1. disilver selenide (space group I4/mmm): WC (remark: doubtful: so small a gap may close between the k-points) theoretical bandgap energy 0.0 eV; vs measured: Ag2Se (P212121): band gap = 0.2 eV (polycrystal)
2. NaBaZrBiO6 (space group F-43m): r²SCAN cell length a 8.324 Å, theoretical density 6.409 g/cm³, mean nearest-neighbour distance 2.252 Å
3. Ba2ZrTiO6 (space group P4/mmm): GGA-PBEsol average volume per atom 14 A^3/atom
4. Ga2Al3BN6 (space group P3m1): RPBE theoretical Eg (direct) 2.996 eV
5. MoSeTe, nanosheet, -3% uniaxial strain along the shortest lattice vector: HSE06@PBE (remark: doubtful) ionization potential 4.9 eV
6. SnBiSbSe4 (space group R3m): LDA (remark: doubtful: it includes the strain energy of another functional's geometry) E_form -0.3 eV atom⁻¹
7. Ta2VN3 (space group P-6), -0.75% equibiaxial strain in (0001): PET-OMat-S (machine-learned potential) strain-induced change in total energy 2.159 meV per atom, mean in-plane stress σ∥ (positive = tensile) -4.439 GPa
8. NiPt (space group P-6m2), under uniaxial strain of +3.6% in the [0001] direction, other dimensions fixed: GGA-PBEsol mean nearest-neighbour distance 2.664 Å, shortest bond length from Pt to its first coordination sphere 2.664 Å, d_max from Pt to its first coordination shell 2.682 Å
9. SnSi3O8 (space group C2), on the lattice of GeSi3O8: GGA-PBE hole conductivity effective mass (directional harmonic mean) 3.266 m0
10. Sc4GaN5 (space group I4/mmm): PET-OMAD-S (machine-learned potential) average volume per atom 11 A^3/atom
11. half-Heusler TiCoSb (space group F-43m), -3% biaxial strain in the (111) plane: GGA-PBE average volume per atom 17 A^3/atom
12. Al6Ga2P7N (space group Cm): HSE06@PBE theoretical bandgap energy 1.3 eV
13. In4GaAlN6 (space group P3m1): GGA-PBE CBM effective mass 0.07 m0
14. B3Sb2As (space group Imm2), +1.5% equibiaxial strain in (001): GGA-PBEsol theoretical bandgap energy 0.5 eV
15. gamma titanium monoaluminide: LDA DOS near EF (about ±0.2 eV) 0.870 states/eV per atom, average vF 3.833 10⁵ m/s, GH 71.47 GPa, Young's modulus E in the Hill approximation 180.8 GPa, second-order elastic constant C11 210.5 GPa, second-order elastic constant C12 76.81 GPa; vs measured: TiAl (L1_0, P4/mmm): Young's modulus = 173 GPa (298 K); TiAl (γ, P4/mmm): shear modulus = 75.7 GPa (298 K)
16. CoFe (space group Amm2), -0.5% axial strain in the [001] direction: EAM (force field) average volume per atom 11 A^3/atom; vs measured: unstrained CoFe (Pm-3m): volume = 11.66 Å³/atom (diffraction)
17. AuGa3 (space group P6_3/mmc): PBE+D4 (remark: doubtful: it includes the strain energy of another functional's geometry) E_form 0.0 eV atom⁻¹
18. In2GaPAs2 (space group Imm2): SCAN theoretical Eg (direct) 0.338 eV
19. ScFe10Si2 (space group Immm): GGA-PBE net spin moment 1.5 μ_B/atom
20. hexagonal GST147 (space group P-3m1), under biaxial strain of +2% in the (0001) plane, other dimensions fixed: rVV10 (remark: doubtful: the gap is so narrow that the bands may be crossed or inverted) theoretical bandgap energy 0.1 eV; vs measured: GeSb4Te7 (amorphous): optical gap = 0.5 eV (film, optical transmission)
21. Al (space group Fm-3m): SevenNet-0 (machine-learned potential) GH 22.22 GPa, Young's modulus E in the Hill approximation 61.06 GPa, second-order elastic constant C11 107.2 GPa, second-order elastic constant C12 67.45 GPa, second-order elastic constant C44 23.96 GPa, VRH Poisson's ratio 0.374; vs measured: shear modulus = 25 GPa, Young's modulus = 68.9 GPa (wire), C11 = 107.3 GPa (fcc, single crystal), C12 = 62.2 GPa (single crystal, 293 K, isothermal), C44 = 28.5 GPa (cubic, single crystal, 298 K), Poisson's ratio = 0.35 (polycrystal, 295 K)
22. Ti2NiCN2 (space group P3m1): MACE-MPA-0 (machine-learned potential) average volume per atom 9 A^3/atom
23. W3MoO12 (space group I4mm): r²SCAN cell length a 7.511 Å, c-axis length 7.964 Å, theoretical density 6.206 g/cm³, mean nearest-neighbour distance 1.820 Å, shortest bond length from Mo to its first coordination sphere 1.721 Å, d_max from Mo to its first coordination shell 1.895 Å
24. BiScAl2O6 (space group I-42m), at 8 GPa: GGA-PBEsol average volume per atom 10 A^3/atom